First-principles data

With rSCAN, we obtain for LiO [P42/mnm] (-1.6% uniaxial strain along [100]) a computed energy gap of 3.99 eV. Experiment gives unstrained LiO (P63/mmc) an optical gap of 3.0 eV (powder, 295 K, UV/Vis diffuse reflectance).